DFT results

LiIrIn4 (Cmme); r2SCAN; net moment 0.00 μB/atom
CuB4S2 (F23); r2SCANh; volume 13.1 Å³/atom
SrAgBi2 (I4/mmm); r2SCAN+rVV10; net moment 0.00 μB/atom
cesium titanium trichloride (Imm2); r2SCAN; energy of formation -2.06 eV/atom; vs measured: CsTiCl3 (P63/mmc): formation enthalpy -245.7 kcal/mol
BeF2 (Immm); HSE06; theoretical band gap 9.87 eV
Pb(AsF6)F (P-1); r2SCAN+rVV10; density 6.04 g/cm³; energy above competing phases -109 meV/atom; cohesive energy 3.86 eV/atom
lanthanum manganite (P21/c); r2SCAN+U; volume 12.2 Å³/atom; vs measured: LaMnO3 (Pnma): volume 12.14 Å³/atom (diffraction)
C3H5N3S2 (P1); r2SCAN+D4; net moment 0.00 μB/atom
wurtzite boron phosphide; HSE06; theoretical band gap 1.68 eV; vs measured: BP (zinc blende, F-43m): band gap 1.97 eV (single crystal, 298 K, indirect, electroluminescence)
NaTl-type LiIn, compare: mixture; PBEsol against the same mixture; energy in PBEsol above the mixture of its competing phases 9 meV per atom
Mn4Bi3Sb (P-6m2); r2SCAN; density 8.48 g/cm³; energy above competing phases 3 meV/atom; cohesive energy 2.88 eV/atom; states at Fermi level 0.38 per eV per atom
Au3BO3 (R-3c); r2SCAN; volume 14.5 Å³/atom
Cs7Cr2F11 (I4/mmm); r2SCAN+U; net moment 0.00 μB/atom
Na2Mn(SO4)F2 (C2/c), element: Na; r2SCAN; energy above rivals once emptied of Na 86 meV per atom
Mn6Pt9Ga4 (P4/mmm); r2SCAN; lead of parallel spins over the best other order -146 meV per magnetic atom
AuUTe (P4/nmm); PBE; energy of formation -0.40 eV/atom
NaMoF4 (C2/c); HSE06; net moment 0.00 μB/atom
NiCrBO4 (Pnma); r2SCAN; density 4.92 g/cm³; energy above competing phases 17 meV/atom; cohesive energy 5.82 eV/atom
Lu3H2Te3F (P-62m); r2SCAN; electronic permittivity by r2SCAN 8.97
NaCu4Te3 (P-6m2); r2SCAN; volume 22.1 Å³/atom
Re2OsC (P-6m2); r2SCAN; density 19.61 g/cm³; energy above competing phases 34 meV/atom; cohesive energy 7.75 eV/atom; states at Fermi level 0.38 per eV per atom
Sr3MnS5 (P63/m); r2SCAN; largest atomic moment 4.33 μB; magnetisation 0.00 T; lead of parallel spins over the best other order -82 meV per magnetic atom
CdRuBr6 (P312); r2SCAN+rVV10; volume 29.1 Å³/atom
LaMgIn (P63/mmc), (11-20) surface; r2SCAN; work function 3.58 eV